Computed values

Q: What does LDA give for K substituting for Ca (site 1 of 2) in Ca3V2O8 (space group C2/m) (8.33% K) (remark: doubtful)?
A: The total magnetic moment per cell is 0.210 μB and the maximum local spin moment is 0.028 μB.

Q: What does PBEsol give for tetragonal Cu4 Pd5 W1 (space group P4/mmm)?
A: The frequency of the lowest Γ-point optical mode (negative values denote imaginary frequencies) is 55.15 1/cm.

Q: What does LDA give for monoclinic Hf3 O8 W1 (space group P2)?
A: The density of states within about 0.4 eV of the Fermi energy is 0.514 states/eV per atom.

Q: What does HSE06 give for a tetragonal Ca2 Cu1 Fe1 O3 Se1(100) slab (space group P4/nmm) (9.5 Å thick) (remark: doubtful)?
A: The electron affinity is 3.02 eV.

Q: What does HSE12s give for the (100) surface of PdAu4Ag3 (space group I4/mmm) (8.1 Å film)?
A: The calculated E_gap is 0.00 eV.

Q: What does r2SCAN give for a neutral Sn vacancy (next to 3 Au and 3 Cu) in AuCuIn2Sn4 (space group P3m1) (32-atom cell, from the pure elements) (remark: doubtful)?
A: The ΔE_f is 1.08 eV.

Task: estimate the PBEsol result for silver on the cadmium site (site 2 of 3) in trigonal ordered Mg0.5Cd0.5S (space group P3m1) (1 out of 9).
Answer: ΔE_sub 2.00 eV

Q: What does r2SCAN give for a neutral Pd-on-La antisite in BaLaPd2Sb2 (space group P-3m1) (24-atom cell) (remark: doubtful: a reported test of magnetic order or of stability may not show what is said of it)?
A: The average displacement of first-nearest-neighbor atoms away from the defect site is -0.129 angstrom and the greatest distance moved by any host atom is 0.932 angstrom.

Task: estimate the r²SCAN+rVV10 result for a 2D sheet of orthorhombic Ge1 O1 (space group Pca2_1) (1-layer slab).
Answer: mean NN distance 1.921 angstrom, vertical distance between the top and bottom atoms 2.310 angstrom, a-axis length 4.736 angstrom and length of lattice vector b 5.132 angstrom

Experimentally, Ba1 S2 (C2/c) has an optical gap of 2.7 eV (give or take 0.1, taken as an indirect gap, at room temperature, from a Tauc plot of transmittance, on a polycrystalline film).
Task: estimate the HSE06@PBE result for a monoclinic Ba1 S2(010) slab (space group C2/c) (4.7 Å thick).
Answer: calculated E_gap 3.07 eV

Q: What does HSEsol give for copper on the cobalt site in cubic Co1 Pt7 (space group Fm-3m) (1 out of 4)?
A: The density of states within about 0.4 eV of the Fermi energy is 0.619 states/eV per atom, the spin polarization around the Fermi energy is -24.36 % and the maximum local spin moment is 2.521 μB.

Q: What does HSEsol give for a hexagonal Si1 Zr2(10-10) slab (space group P-62m) (19.0 Å thick) (remark: doubtful: it includes the strain energy of another functional's geometry)?
A: The surface energy is 2.25 J/m^2.

Q: What does PBEsol give for rhombohedral Al4 Pt2 Ti1 (space group R-3m)?
A: The bulk modulus B is 155 GPa.

Q: What does PBEsol give for monoclinic Ag2 Ga2 S3 Te1 (space group C2)?
A: The calculated largest energy gap near the Fermi level is 0.722 eV and the calculated E_gap (HOMO-LUMO) is 0.722 eV.

Q: What does r2SCAN give for CaY8 (space group I4/mmm)?
A: The a-axis length is 10.90 angstrom and the c lattice constant is 5.153 angstrom.

Task: estimate the TASK result for a neutral Zn-on-Te antisite (site 6 of 7) in HgZn6Te7 (space group P1) (28-atom cell).
Answer: calculated largest energy gap near the Fermi level 0.645 eV and calculated E_gap (HOMO-LUMO) 0.645 eV